DFT results

B2NAs (P-4m2), biaxially strained by -1% in the (110) plane by hybrid DFT (HSE06) -> computed minimum vertical band gap 0.820 eV
Ta2O5 (Cmmm) by mBJ -> computed minimum vertical band gap 4.008 eV; vs observed: Ta2O5 (Amm2): band gap 4.0 eV (powder, diffuse reflectance)